Computed values

formula  symmetry  case  experiment  functional  volume per atom [Å3/atom]
zinc-blende GaSb  F-43m  -0.8% uniaxial strain along [001]  -  r2SCAN meta-GGA  28.8
orthorhombic SnZnO$_{2}$  Pmma, no. 51  -  -  rev-vdW-DF2  18.1
orthorhombic Ti$_{2}$N$_{2}$O  Cmc2$_{1}$, no. 36  -  -  MACE-MPA-0+D3(BJ) (machine-learned potential)  16.0
orthorhombic CuGaCl$_{4}$  Cmmm, no. 65  at p = 6 GPa  CuGaCl4 (P-42c) at ambient pressure: volume 24.90 Å³/atom (288 K, diffraction)  SCAN  18.7
hexagonal InGaO$_{3}$  -  uniaxial [0001] strain of +1.5%  unstrained InGaO3 (P63/mmc): volume 11.42 Å³/atom (diffraction)  DFT (PBEsol)  11.6
monoclinic ordered TiGe$_{0.5}$Si$_{1.5}$  C2, no. 5  -  -  DFT (PBEsol)  14.3
alpha-Al$_{2}$O$_{3}$  R$\bar{3}$c, no. 167  (0001)-plane biaxial strain: -3.6%  unstrained Al2O3 (R-3c): volume 8.47 Å³/atom (diffraction)  rigid-ion Morse (force field)  7.9
hexagonal Co$_{5}$Ni$_{2}$SiGe$_{3}$  P$\bar{6}$m2, no. 187  at p = 3 GPa  -  PET-OMat-S (machine-learned potential)  11.9
monoclinic ordered Mg$_{0.6}$Zn$_{0.4}$O  C2/m, no. 12  -  -  PET-OMAD-S (machine-learned potential)  9.5
NbWMo2S8  Cm  +1.2% uniaxial strain along [010]  -  PBE+D3(BJ)  17.5
orthorhombic Ca$_{2}$CdGe  Fmmm, no. 69  -  -  PBE+D3  24.8
rhombohedral ordered CdS$_{0.8}$Se$_{0.2}$  R3m, no. 160  -  -  MACE-MPA-0 (machine-learned potential)  27.1
monoclinic ordered Ba$_{0.25}$Ca$_{1.75}$ZnS$_{3}$  Pm, no. 6  -  -  DFT (PBEsol)  21.5
orthorhombic CoNiGeSi  Pmn2$_{1}$, no. 31  -  -  DFT (PBE)  12.8
orthorhombic GaB$_{5}$As$_{6}$  Pmm2, no. 25  -  -  rSCAN  15.0
In4GaAs5  R3m  -  -  revPBE  29.7
orthorhombic K$_{2}$TeOF$_{4}$  Cmcm, no. 63  -  volume 17.95 Å³/atom (diffraction)  r2SCAN meta-GGA  17.3
w-BN  P6$_{3}$mc, no. 186  (10$\bar{1}$0)-plane biaxial strain: +1%  unstrained BN (F-43m): volume 5.91 Å³/atom (diffraction)  DFT (PBEsol)  6.0
pyrite-type NiS$_{2}$  Pa$\bar{3}$, no. 205  (001)-plane biaxial strain: +2%  unstrained NiS2 (Pa-3): volume 15.32 Å³/atom (295 K, diffraction)  DFT (PBEsol)  14.3
tetragonal CoRh$_{4}$Al$_{5}$  P4/m, no. 83  -  -  r2SCAN meta-GGA  13.0
cubic MgPb$_{2}$TeO$_{6}$  Fm$\bar{3}$m, no. 225  (001)-plane biaxial strain: +0.5%  unstrained MgPb2TeO6 (Fm-3m): volume 12.79 Å³/atom (diffraction)  CHGNet 0.3.0 (machine-learned potential)  13.2
Nb4AsP3  Cc  Cc order with 50% unlike pairs  -  PET-MAD-S 1.6 (machine-learned potential)  16.4
trigonal TiSiC$_{2}$  P3m1, no. 156  -  -  PET-OMat-S (machine-learned potential)  11.9
monoclinic Ge$_{2}$Si  C2/m, no. 12  (001)-plane biaxial strain: -0.5%  -  DFT (PBEsol)  21.8
tetragonal Ba$_{2}$FeNbO$_{6}$  P4/mmm, no. 123  initial space group Amm2  -  DFT (PBEsol)  13.0
orthorhombic RbYCdN$_{2}$  P222, no. 16  (100)-plane biaxial strain: +2.4%  -  DFT (PBEsol)  25.2
tetragonal FePt$_{2}$Ni  P4/mmm, no. 123  at p = 4.5 GPa  -  DFT (PBE)  13.5
InNaO  P4/mmm  +2.4% biaxial strain in the (001) plane  -  PET-OMAD-S (machine-learned potential)  17.4
MoSi2-type OsAl$_{2}$  -  (001)-plane biaxial strain: -0.8%  -  DFT (PBE)  13.9
AgBiSe2  P4/mmm  -  AgBiSe2 (R-3m): volume 24.77 Å³/atom (diffraction)  DFT-LDA  23.6
rhombohedral NbBGe$_{2}$  R3m, no. 160  -  -  PET-OMat-S (machine-learned potential)  15.6
trigonal ordered Mg$_{0.5}$Zn$_{0.5}$S$_{0.75}$Se$_{0.25}$  P3m1, no. 156  -  -  SevenNet-l3i5 (machine-learned potential)  22.6